Formula  Space group  System  Functional  Remark  Average volume per atom [Å³ per atom]  experimental value
Fr$_{2}$TeCl$_{6}$  Fm$\bar{3}$m  +2.4% biaxial strain in the (110) plane  PET-MAD-S 1.6 (machine-learned potential)  -  32.6  -
C2I4O2Pt2  C2/c  at 4 GPa  HSE06+D3  -  23.7  -
BiZr  P2$_{1}$3  -  PET-OMAD-S (machine-learned potential)  -  23.8  BiZr (Cmcm): volume 24.80 Å³/atom (293 K, diffraction)
ZrTe$_{2}$  R$\bar{3}$m  -  r²SCAN+D3(BJ)  -  32.0  -
low-cristobalite AlPO$_{4}$  C222$_{1}$  -  SevenNet-0 (machine-learned potential)  -  15.8  AlPO4 (P3121): volume 12.89 Å³/atom (diffraction)
Ni2AuIn  P4/mmm  -  SCAN+rVV10  -  14.0  -
Sn$_{6}$Se$_{5}$Te  P$\bar{3}$m1  -  PET-OMAD-S (machine-learned potential)  -  27.0  -
TaY$_{3}$O$_{7}$  Cmcm  -2% biaxial strain in the (010) plane  r2SCAN meta-GGA  -  12.9  unstrained TaY3O7 (C2221): volume 13.17 Å³/atom (diffraction)
In$_{3}$Ca$_{7}$O$_{2}$  Cmmm  at 1.5 GPa  DFT (PBEsol)  -  22.4  -
NiMo$_{2}$  I4/mcm  -  PET-OMAD-S (machine-learned potential)  -  13.8  -
VCaO$_{2}$  C2/m  -  PET-OMat-S (machine-learned potential)  doubtful  12.2  -
ordered Zr$_{2}$Zn$_{0.5}$Cd$_{0.5}$  P4/nmm  -  DFT (PBEsol)  -  20.5  -